Simulation summary

Q: What does r²SCAN give for Hf2O3 (C2/m)?
A: The formation energy from the elements is -3.0 eV atom⁻¹.

Q: What does r²SCAN give for ordered In0.75Ga0.25P0.5Sb0.5 (Amm2, no. 38)?
A: The length of lattice vector a is 4.306 Å, the lattice parameter b is 8.682 Å, the c-axis lattice parameter is 12.30 Å, the crystallographic density D_x is 5.197 g/cm³ and the average nearest-neighbour interatomic distance is 2.574 Å.

Q: What does rMS-RPBEl give for CsRb2MnO4 (I-42m, no. 121) (1 GPa)?
A: The largest atomic spin magnetic moment is 1.632 Bohr magnetons.

As measured, unstrained WCo3 (P63/mmc) has a volume of 11.69 Å³/atom (diffraction).
Q: What does HSEsol give for D019 WCo3 (ε_biax = -1.2% in the (0001) plane) (remark: doubtful)?
A: The mean atomic volume is 11 Å³ per atom.

In the lab, SiSe2 (Ibam) shows a volume of 28.25 Å³/atom (diffraction).
Q: What does PET-OMat-S+D3(BJ) (machine-learned potential) give for SiSe2 (Ibam) (remark: doubtful: it relaxed to a cell whose proportions differ from the given one's by over 8%)?
A: The mean atomic volume is 27 Å³ per atom.

Q: What does PBEsol give for ordered InAs0.4Sb0.6 (Immm, no. 71)?
A: The formation energy from the elements is 0.0 eV atom⁻¹.

Task: estimate the PBEsol result for Mg2LaTaO6 (R-3, no. 148) ([11-20] axis strained uniaxially by +2%).
Answer: electron band mass 0.94 mₑ

Q: What does LDA give for ordered MnP0.25Sb0.625As0.125 (Cm, no. 8)?
A: The N(E) within ~0.4 eV of E_F is 0.765 states/eV per atom, the degree of spin polarisation around E_F is -35.15 % and the largest atomic spin magnetic moment is 2.077 Bohr magnetons.

Q: What does MS-B86bl give for SrMoF6 (R-3m, no. 166)?
A: The N(E) within ~0.2 eV of E_F is 0.708 states/eV per atom, the degree of spin polarisation around E_F is 100 % and the largest atomic spin magnetic moment is 1.735 Bohr magnetons.

In the lab, Mn3Ge (hexagonal DO19, P63/mmc) at ambient pressure shows a = 5.36, c = 4.32 Å.
Task: estimate the PBEsol result for Mn3Ge (P6_3/mmc, no. 194) (8 GPa).
Answer: length of lattice vector a 5.026 Å, c-axis lattice parameter 4.060 Å, crystallographic density D_x 8.880 g/cm³, average nearest-neighbour interatomic distance 2.453 Å, shortest center-to-vertex distance in the Ge coordination polyhedron 2.513 Å and maximum distance from Ge to its first-shell neighbors 2.522 Å

Task: estimate the CHGNet 0.3.0 (machine-learned potential) result for ordered NbMo2.5W2.5 (P2/c, no. 13) (ε_biax = +0.5% in the (001) plane).
Answer: mean atomic volume 16 Å³ per atom

Task: estimate the LDA result for CuZnO2 (P3m1, no. 156).
Answer: N(E) within ~0.2 eV of E_F 0.703 states/eV per atom and mean magnitude of the group velocity on the Fermi surface 2.098 10⁵ m/s